Computed values

compound & symmetry & case & theory & remark & result & observed \\
\hline
NaF$_{3}$ & No. 166 & - & PBEsol & - & computed widest band gap in the vicinity of the Fermi level 2.140 eV; computed occupied-unoccupied gap 2.140 eV & - \\
ordered Hf$_{0.8}$Zr$_{0.2}$S$_{2}$ & No. 164 & tin-for-hafnium substitution (site 2 of 2), site fraction 1/12 & DD-r2SCANH & - & computed widest band gap in the vicinity of the Fermi level 1.520 eV; computed occupied-unoccupied gap 1.520 eV & - \\
orthorhombic Bi$_{2}$SiO$_{5}$ & No. 36 & germanium-for-silicon substitution, site fraction 1/4 & HSE06 & - & computed widest band gap in the vicinity of the Fermi level 4.015 eV; computed occupied-unoccupied gap 4.015 eV & - \\
gamma-WO$_{3}$ & - & lead-for-tungsten substitution (site 2 of 2), site fraction 1/8 & HSE06 & doubtful: the moment doesn't fit the electron count, so bands are partly filled on this k-mesh & computed widest band gap in the vicinity of the Fermi level 2.453 eV; computed occupied-unoccupied gap 0.000 eV; total spin magnetic moment of the cell 0.744 μB; largest local magnetic moment (spin contribution) 0.077 μB & WO3 (P21/c): band gap 2.7 eV (n-type) \\
ordered In$_{0.25}$Ga$_{0.75}$Te & No. 186 & mercury-for-gallium substitution (site 3 of 3), site fraction 1/18 & HSE06+D3(BJ) & - & computed widest band gap in the vicinity of the Fermi level 0.524 eV; computed occupied-unoccupied gap 0.000 eV & - \\
WMo$_{2}$Se$_{2}$Te$_{4}$ & No. 187 & arsenic-for-tellurium substitution (site 2 of 2), site fraction 1/16 & r2SCAN & - & computed widest band gap in the vicinity of the Fermi level 0.361 eV; computed occupied-unoccupied gap 0.000 eV & - \\
Ac$_{2}$FeN$_{3}$ & No. 71 & - & MS-B86bl & - & computed widest band gap in the vicinity of the Fermi level 0.269 eV; computed occupied-unoccupied gap 0.269 eV & - \\
Sr$_{3}$Ga$_{3}$N$_{5}$ & No. 2 & neutral nitrogen vacancy (site 2 of 5), cell size N$_{atoms}$ = 44 & r2SCAN & - & computed widest band gap in the vicinity of the Fermi level 1.127 eV; computed occupied-unoccupied gap 0.378 eV & - \\
RbAgO2 & Cmcm & - & r2SCAN & - & computed widest band gap in the vicinity of the Fermi level 1.458 eV; computed occupied-unoccupied gap 1.458 eV & - \\
ordered Mg$_{0.25}$Zn$_{0.75}$O & No. 139 & neutral oxygen vacancy (next to 2 Mg and 4 Zn), cell size N$_{atoms}$ = 40 & r2SCAN0 & - & computed widest band gap in the vicinity of the Fermi level 3.371 eV; computed occupied-unoccupied gap 3.371 eV & Mg0.25Zn0.75O (alloy, P63mc): band gap 3.83 eV (film, optical absorption) \\
orthorhombic MgSiN$_{2}$ & - & selenium-for-nitrogen substitution (site 2 of 2), 6.25% Se doping & HISS & - & computed widest band gap in the vicinity of the Fermi level 3.056 eV; computed occupied-unoccupied gap 2.152 eV; total spin magnetic moment of the cell 1 μB; largest local magnetic moment (spin contribution) 0.089 μB & undoped MgSiN2 (Pna21): band gap 5.6 eV (X-ray emission and absorption) \\
CdBi$_{2}$PbO$_{6}$ & No. 146 & phosphorus-for-oxygen substitution (site 1 of 2), site fraction 1/24 & HSE06 & - & computed widest band gap in the vicinity of the Fermi level 1.222 eV; computed occupied-unoccupied gap 1.222 eV; total spin magnetic moment of the cell 1 μB; largest local magnetic moment (spin contribution) 0.408 μB & - \\
BaCaZnS$_{3}$ & No. 63 & neutral calcium self-interstitial, cell size N$_{atoms}$ = 36 & HISS & - & computed widest band gap in the vicinity of the Fermi level 3.136 eV; largest local magnetic moment (spin contribution) 0.054 μB & - \\
ordered InTe$_{0.5}$Se$_{0.25}$S$_{0.25}$ & No. 160 & aluminum-for-indium substitution (site 1 of 4), site fraction 1/16 & PBEsol+D3(BJ) & - & computed widest band gap in the vicinity of the Fermi level 0.250 eV; computed occupied-unoccupied gap 0.250 eV & - \\
Mg$_{2}$Ni$_{3}$O$_{8}$ & No. 12 & rhodium-for-nickel substitution (site 1 of 2), site fraction 1/6 & r2SCAN+rVV10 & - & computed widest band gap in the vicinity of the Fermi level 0.423 eV; computed occupied-unoccupied gap 0.423 eV & - \\
Cd2HgSeTe2 & P3m1 & Zn substituting for Hg (next to 4 Te), 25% Zn & HSE06 & - & computed widest band gap in the vicinity of the Fermi level 0.399 eV; computed occupied-unoccupied gap 0.399 eV & - \\
RbHgTlCl6 & P312 & - & HSE06 & - & computed widest band gap in the vicinity of the Fermi level 3.269 eV; computed occupied-unoccupied gap 3.269 eV & - \\
Li$_{3}$SbNi$_{2}$O$_{6}$ & No. 12 & neutral nickel vacancy, cell size N$_{atoms}$ = 36 & TASK & - & computed widest band gap in the vicinity of the Fermi level 0.890 eV; computed occupied-unoccupied gap 0.000 eV & - \\
Sr-hardystonite (Sr$_{2}$ZnSi$_{2}$O$_{7}$) & - & lead-for-silicon substitution, site fraction 1/8 & HSE06 & - & computed widest band gap in the vicinity of the Fermi level 4.073 eV; computed occupied-unoccupied gap 4.073 eV & - \\
MgSiO$_{3}$ ilmenite & - & cobalt-for-magnesium substitution, site fraction 1/8 & HSE06 & - & computed widest band gap in the vicinity of the Fermi level 4.989 eV; computed occupied-unoccupied gap 4.989 eV; total spin magnetic moment of the cell 3 μB; largest local magnetic moment (spin contribution) 2.652 μB & undoped MgSiO3 (enstatite, Pbca): band gap 8.8 eV (300 K, normal-incidence specular reflectance) \\
KGeF$_{3}$ & No. 11 & neutral potassium self-interstitial, cell size N$_{atoms}$ = 30 & vdW-DF-C09 & - & computed widest band gap in the vicinity of the Fermi level 2.958 eV; computed occupied-unoccupied gap 0.136 eV & - \\
Cd4STe3 & Pmm2 & Cl substituting for S, 1 in 4 & MVS & - & computed widest band gap in the vicinity of the Fermi level 1.772 eV; computed occupied-unoccupied gap 0.000 eV & - \\
HgZn$_{5}$S$_{6}$ & No. 156 & phosphorus-for-sulfur substitution (site 5 of 6), site fraction 1/24 & HSE06 & - & computed widest band gap in the vicinity of the Fermi level 1.774 eV; computed occupied-unoccupied gap 0.000 eV & - \\
cubic SrTiO3 & Pm-3m & Lu substituting for Sr, 1 in 8 & HSE06 & - & computed widest band gap in the vicinity of the Fermi level 3.448 eV; computed occupied-unoccupied gap 0.000 eV & undoped SrTiO3 (Pm-3m): band gap 3.2 eV (powder, photoelectrochemical photocurrent spectrum) \\